DFT results

DFT-r2SCAN run on LaYCF (space group R-3m) finished: crystal density = 5.46 g/cm³, ΔE vs. competing phases = 34 meV atom⁻¹, crystal binding energy relative to isolated atoms = 5.88 eV/atom, density of states at the Fermi level = 0.36 per eV per atom
DFT-r2SCAN run on YMgPd (space group P-62m) finished: plasma energy ħω_p (r2SCAN) = 3.33 eV, 300 K resistivity of 8-nm-wide square nanowires calculated with the r²SCAN functional = 42.9 uOhm cm, electrical resistivity due to phonon scattering at 77 K, calculated with Ziman's formula and the r2SCAN functional = 11.25 uOhm cm, phonon-limited TCR at room temperature = 0.35 % per K, Drude relaxation time at room temperature (r2SCAN) = 7.6 fs, ratio of the largest to the smallest principal resistivity calculated with r2SCAN = 2.28
isotropic Eliashberg theory in PBEsol run on SrAlSi (space group P6₃/mmc) finished: isotropic Migdal–Eliashberg critical temperature = 2.6 K; vs experiment: SrAlSi (phase not stated): superconducting temperature = 5.1 K
r²SCAN+rVV10 run on Ta2B2O7(C2O4) (space group Cm) finished: minimum optical vibrational frequency = 46 cm-1, maximum zone-center phonon frequency with LO-TO splitting = 1788 cm-1, total hyperbolic bandwidth = 781 cm-1, lowest polar phonon frequency = 53 cm-1
DFT-r2SCAN run on Li₂AgAl (space group Fm-3m) finished: net spin moment = 0.00 μB/atom
DFT-PBEsol run on SmVO₄ (space group I4₁/a) finished: total (electronic + ionic) dielectric constant = 15.8; vs experiment: SmVO4 (I41/amd): static permittivity = 11.7 (polycrystal, 96% dense, microwave dielectric measurement)
DFT-r2SCAN run on Na₂PtI₆ (space group Fm-3m) finished: crystal density = 4.80 g/cm³, ΔE vs. competing phases = 105 meV atom⁻¹, crystal binding energy relative to isolated atoms = 2.36 eV/atom
r²SCAN, of the electrons alone run on SbPS4 (space group P-1) finished: n_max − n_min = 0.824, refractive index n = 2.605
DFT-PBEsol run on BaHfAs₂O₆ (space group P-3m1) finished: net spin moment = 0.00 μB/atom
Boltzmann equation in PET-MAD, on a structure that the potential relaxed and DFT didn't run on Si3P2 (space group C2/m), temperature: 300 finished: average κ_L at room temperature (MLIP, BTE) = 31.10 W/m·K, largest eigenvalue of the κ_l tensor at room temperature (MLIP + BTE) = 59.72 W/m·K, LTC in the most thermally resistive direction at room temperature from the phonon Boltzmann equation with MLIP force constants = 4.67 W/m·K, highest-to-lowest directional ratio of lattice thermal conductivity κ_l at room temperature obtained by solving the BTE with a machine learning potential (MLP) = 12.79, Tr(κ_L)/3 of the isotope-pure crystal at room temperature from the phonon Boltzmann equation with an ML interatomic potential = 31.65 W/m·K, average fractional linewidth Γ/ω at room temperature from the phonon BTE with an ML potential = 0.4 %
r²SCAN+rVV10 run on Y2Zn6Ge3 (space group P-62m) finished: net spin moment = 0.00 μB/atom
r²SCAN, of the electrons alone, at long wavelengths run on Tl2Zr(PO4)2 (space group P-3) finished: refractive index n = 1.801, n_max − n_min = 0.012
r²SCAN+rVV10 run on YSnTe₂Se₂ (space group P4/nmm) finished: crystal density = 6.26 g/cm³, ΔE vs. competing phases = 55 meV atom⁻¹, crystal binding energy relative to isolated atoms = 4.02 eV/atom, density of states at the Fermi level = 0.15 per eV per atom
DFT-r2SCAN run on Rb2Cd2Si2O7 (space group P-31m) finished: heat of formation = -2.25 eV/atom
DFT-r2SCAN run on Cs2W2O7 (space group Cmce) finished: heat of formation = -2.35 eV/atom
DFT-r2SCAN run on Rb₂TaNbO₆ (space group C2/m) finished: heat of formation = -2.79 eV/atom